- trigonal ZrPtSe2Te2 (P3m1, No. 156), uniaxial strain ε = -0.75% along [11-20]: r²SCAN density of states within about 0.2 eV of the Fermi energy 0.163 states/eV per atom
- Hf3Rh (Fm-3m): HISS density of states within about 0.2 eV of the Fermi energy 1.108 states/eV per atom, mean Fermi velocity ⟨vF⟩ 4.229 10⁵ m/s
- TiNb2Mo3 (Cmm2): LDA density of states within about 0.2 eV of the Fermi energy 1.023 states/eV per atom
- cubic MgYCo4 (F-43m, No. 216): HSE12s density of states within about 0.2 eV of the Fermi energy 0.499 states/eV per atom, spin polarization near the Fermi level -9.79 %, maximum site-projected spin moment 2.261 Bohr magnetons [experimental value: ordered moment = 1 μB (for Co, spontaneous magnetization per Co atom)]
- tetragonal LaYGa2 (P4/mmm, No. 123): PBEsol density of states within about 0.2 eV of the Fermi energy 0.534 states/eV per atom, mean Fermi velocity ⟨vF⟩ 4.022 10⁵ m/s, G_VRH 33.66 GPa, Young's modulus (Voigt–Reuss–Hill average) 86.16 GPa, elastic stiffness c11 87.40 GPa, elastic stiffness c12 53.72 GPa
- rhombohedral Ti2NSb (R3m, No. 160): LDA density of states within about 0.2 eV of the Fermi energy 0.497 states/eV per atom, mean Fermi velocity ⟨vF⟩ 4.708 10⁵ m/s
- GaSb (Fm-3m): LDA density of states within about 0.2 eV of the Fermi energy 0.543 states/eV per atom, mean Fermi velocity ⟨vF⟩ 11.84 10⁵ m/s, energy difference ΔE with respect to the zincblende phase 156.8 meV atom⁻¹
- tetragonal Hf5Hg (P4/mmm, No. 123): TM density of states within about 0.2 eV of the Fermi energy 1.123 states/eV per atom